DFT results

| compound | space group | system | lab value | functional | remark | result |
|---|---|---|---|---|---|---|
| ordered Zr0.5Ti0.5Se2 | #115 | - | Zr0.5Ti0.5Se2 (P2/m): volume = 23.13 Å³/atom (diffraction) | PET-OMAD-S (machine-learned potential) | - | average volume per atom 22.0 Å³/atom |
| D022 NbPd3 | I4/mmm | +1.2% biaxial strain in the (100) plane | unstrained NbPd3 (I4/mmm): a = 3.895, c = 7.913 Å (diffraction) | r²SCAN | - | c lattice constant 8.125 Å; ρ_calc 11.08 g/cm^3; ⟨dNN⟩ 2.757 Å; smallest first-neighbour distance of palladium 2.757 Å; longest center-to-vertex distance in the Pd coordination polyhedron 2.841 Å; out-of-plane strain normal to (100) -1.508 % |
| TiSi2O6 | #5 | on the lattice of Si2GeO6 | - | GGA-PBEsol | - | ⟨dNN⟩ 1.644 Å; average of the 4 shortest interatomic distances from the Ti site 1.801 Å |
| rutile vanadium dioxide | - | +2% uniaxial strain along [100] | - | LDA | - | magnetic moment 0.28 Bohr magnetons per atom |
| Fe2STe | - | sheet | - | MACE-MPA-0 (machine-learned potential) | - | heat of formation -0.25 eV per atom |
| ordered ZnSe0.5S0.5 | #115 | +2% biaxial strain in the (001) plane | - | GGA-PBE | - | calculated band gap 1.59 eV |
| CdZn2Se3 | P3m1 | - | - | LDA | - | bulk elastic modulus 65 GPa |
| IrNiSi | #216 | - | - | GGA-PBEsol | - | near-Fermi-level density of states (DOS, window half-width ≈ 0.2 eV) 0.810 states/eV per atom; Fermi-surface average of vF 3.627 10⁵ m/s |
| Ag2NiF5 | #15 | - | - | PBE+U | - | average volume per atom 13.7 Å³/atom |
| hexagonal diamond silicon | #194 | - | highest zone-centre phonon = 516 cm⁻¹ (4-layer polytype, powder, Raman at room temperature) | SCC-DFTB (tight binding) | without LO-TO splitting | highest phonon wavenumber at q = 0 (without LO–TO splitting) 508 cm⁻¹ |
| ordered CdSe0.75Te0.25 | #156 | +2.4% biaxial strain in the (0001) plane | - | LDA | - | energy relative to the unstrained structure 8.569 meV/atom; avg. in-plane stress (+ = tension) 1.933 GPa |
| Ag3IBr2 | P-3m1 | - | - | GGA-PBE | doubtful | average ε∞ 6.509 |
| Nb4VSe8 | #194 | at 2 GPa | Nb4VSe8 (Co1/4NbSe2 type, P63/mmc) at ambient pressure: c = 12.66 Å (powder) | r²SCAN | - | lattice parameter a 6.927 Å; c lattice constant 12.66 Å; ρ_calc 6.655 g/cm^3; ⟨dNN⟩ 2.547 Å; smallest first-neighbour distance of selenium 2.526 Å; longest center-to-vertex distance in the Se coordination polyhedron 2.618 Å |
| LiRh3Ni2O8 | #8 | - | - | PBE+U | - | average volume per atom 11.0 Å³/atom |
| MoCrS4 | #187 | +1.2% biaxial strain in the (0001) plane | - | SevenNet-0+D3(BJ) (machine-learned potential) | without LO-TO splitting | highest phonon wavenumber at q = 0 (without LO–TO splitting) 421 cm⁻¹ |
| Zr4TiN5 | C2/m | -1.5% biaxial strain in the (001) plane | - | GGA-PBE | - | calculated band gap 0.00 eV |
| Rb4MgNi3F12 | #65 | - | - | r²SCAN | - | largest local spin magnetic moment μ_spin 1.780 Bohr magnetons |
| ScBiTi2O6 | #123 | - | - | r²SCAN | doubtful: it includes the strain energy of another functional's geometry | heat of formation -2.53 eV per atom |
| BaCaSn2O6 | #123 | - | - | MACE-MPA-0+D3(BJ) (machine-learned potential) | - | elastic stiffness constant C44 71.15 GPa; Poisson's ratio (Hill) 0.263; longitudinal wave velocity of the polycrystalline aggregate 6.510 km/s; polycrystalline shear wave velocity 3.693 km/s; Debye temperature from elastic constants 509.9 K |
| ordered In0.5Ga0.5S | #187 | +3% uniaxial strain along [0001] | - | r2SCAN+D3(BJ) | - | calculated band gap 1.65 eV |
| CaZrSi2 | #38 | - | - | r²SCAN | - | Fermi-level density of states 0.424 states/eV per atom; Fermi-surface average of vF 4.514 10⁵ m/s |
| BiSbTe3 | P3m1 | +3% uniaxial strain along [11-20] | - | r2SCAN+D3(BJ) | - | average volume per atom 34.1 Å³/atom |
| SnSi4C5 | P3m1 | - | - | GGA-PBE | - | average volume per atom 11.7 Å³/atom |
| Pb2SbVO6 | Amm2 | +0.75% biaxial strain in the (100) plane | - | PET-MAD-S 1.6 (machine-learned potential) | - | average volume per atom 17.5 Å³/atom |